| Compound | Space group | Case | Functional | Result | lab value |
|---|---|---|---|---|---|
| Hf6NiGe2 | P-62m | -0.5% uniaxial deformation along [0001] | PET-OMAD-S (machine-learned potential) | lowest zone-center optical phonon frequency (negative if imaginary) 92.53 cm⁻¹ | - |
| AlCl3 | R-3 | at 3 GPa | CHGNet 0.3.0+D3(BJ) (machine-learned potential) | lowest zone-center optical phonon frequency (negative if imaginary) 120.4 cm⁻¹ | - |
| galena (PbS) | Fm-3m | ε = +3% along [110], all other strain components zero | rVV10 | lowest zone-center optical phonon frequency (negative if imaginary) -33.66 cm⁻¹ | - |
| wurtzite ZnS | P63mc | +2.25% shear, axes [0001] and [1-100] | PBEsol | lowest zone-center optical phonon frequency (negative if imaginary) 69.08 cm⁻¹; average high-frequency dielectric constant 6.025; zero-frequency electronic refractive index (directional average) 2.455 | unstrained ZnS (F-43m): refractive index = 2.37 (at 589 nm); unstrained ZnS (phase not stated): electronic permittivity = 5.17 |